CoZnO2 (Cm), ε_biax = -2.25% in the (001) plane; rigid-ion Morse (force field); ΔE vs. the undeformed cell: 9.187 meV atom⁻¹; half-trace of the in-plane stress tensor (compression negative): -5.659 GPa
CsKAgInCl6 (P42/mmc); PET-MAD-S 1.6 (machine-learned potential); highest Γ-point phonon frequency of the simulation cell: 294.4 cm⁻¹; relative energy E_rel (reference: F-43m ordering): -1.292 meV atom⁻¹
CrFe2P12 (P21/c); PBE; maximum site-projected spin moment: 1.760 Bohr magnetons
TiP (Fm-3m), initialized in the C2/m phase; LDA; average volume per atom: 14.6 Å³/atom
Ti2MgS4 (Fd-3m), external pressure of 9 GPa; SevenNet-l3i5 (machine-learned potential); average volume per atom: 18.1 Å³/atom
TaC (P3m1); r2SCAN; average volume per atom: 13.9 Å³/atom [observed: TaC (Fm-3m): volume 11.04 Å³/atom (diffraction)]
RhCo4Ni (P3m1); PBE; magnetic moment per atom: 1.31 μB per atom
CuPt-ordered GaAlAs2, ε_biax = -1% in the (0001) plane; GFN1-xTB (tight binding); average volume per atom: 22.5 Å³/atom
ScB2N3 (Amm2); revPBE; calculated bandgap: 0.38 eV
TiO2 (Fd-3m), ε_biax = +1.5% in the (001) plane; GFN1-xTB (tight binding); ΔE vs. the undeformed cell: 1.674 meV atom⁻¹; half-trace of the in-plane stress tensor (compression negative): 0.842 GPa
CaAl2Si2 (P-3m1); SCAN; electronic density of states near the Fermi level (within about 0.2 eV): 0.094 states/eV per atom
YAlO3 (Imma); HSE06@PBE; calculated bandgap: 6.30 eV
HfZrO4 (P-4m2); GLLB-SC; effective mass of electrons: 1.10 m_0
LaLuSi2O7 (C2), +6.75% [100]/[010] shear strain; PBEsol; ΔE vs. the undeformed cell: 8.696 meV atom⁻¹; shear stress σs: 3.067 GPa
BaMnGe2O7 (Cmcm); PBE+U; magnetic moment per atom: 0.00 μB per atom
Ag2CuSn (P3m1); SevenNet-0 (machine-learned potential); C44: 13.02 GPa; VRH Poisson's ratio: 0.426; vL (polycrystal): 3.320 km s⁻¹; S-wave velocity of the polycrystalline material: 1.193 km s⁻¹; ΘD (elastic): 151.9 K
Y2HgP2Br2 (R3m); TPSS (remark: doubtful: it includes the strain energy of another functional's geometry); formation energy from the elements: -1.13 eV per atom
Hf3TiO8 (P-4m2), fixed Hf3ZrO8 cell; PBE; effective mass of electrons: 1.32 m_0
vacancy-ordered double perovskite Cs2PtCl6 (Fm-3m), +1.5% biaxial strain in the (001) plane; PBEsol; average volume per atom: 29.9 Å³/atom [observed: unstrained Cs2PtCl6 (Fm-3m): volume 29.41 Å³/atom (diffraction)]
HfSiC2 (P63mc), ε_biax = +1% in the (0001) plane; PBE (remark: without LO-TO splitting); highest optical phonon frequency at Γ: 795 cm⁻¹
SnGeS2 (Pmn21), at 2 GPa; LDA (remark: without LO-TO splitting); highest optical phonon frequency at Γ: 305 cm⁻¹
HfCo2 (Fd-3m), at 9 GPa; LDA; lowest Γ-point phonon frequency excluding acoustic modes (imaginary reported as negative): 109.6 cm⁻¹
InGa5As6 (P3m1), uniaxial [0001] strain of -3%, laterally clamped; MACE-MPA-0+D3(BJ) (machine-learned potential) (remark: without LO-TO splitting); highest optical phonon frequency at Γ: 272 cm⁻¹
Ti2RuCu (P4/mmm); MACE-MPA-0 (machine-learned potential) (remark: without LO-TO splitting); highest optical phonon frequency at Γ: 271 cm⁻¹
laffittite (AgHgAsS3); PBE+D3; effective mass of electrons: 0.54 m_0
zinc-blende GaAs, ε_biax = -1.2% in the (110) plane; PBE; average volume per atom: 23.3 Å³/atom [observed: unstrained GaAs (F-43m): volume 22.59 Å³/atom (diffraction)]
InGa3AlSb5 (R3m); PBE; formation energy from the elements: -0.14 eV per atom
In4GaAlN6 (Cm), under uniaxial strain of -3.6% in the [100] direction; r2SCAN; calculated bandgap: 0.90 eV
ScSn2TaO6 (Pmm2); PBE (remark: doubtful); hole effective mass mh* harmonically averaged over directions: 0.514 m_0
SnSi5C6 (P3m1), ε_biax = +1.2% in the (0001) plane; PBE+D3; calculated lowest direct band-gap energy E_dir: 2.586 eV
Ga2Al3As4Sb (R3m), +2.4% biaxial strain in the (10-10) plane; GFN1-xTB (tight binding); average volume per atom: 24.0 Å³/atom
Mo2SSe3 (P3m1), ε_biax = +1% in the (0001) plane; GFN1-xTB (tight binding) (remark: doubtful: it relaxed to a cell whose proportions differ from the given one's by over 8%); ΔE vs. the undeformed cell: 1.817 meV atom⁻¹; half-trace of the in-plane stress tensor (compression negative): 1.508 GPa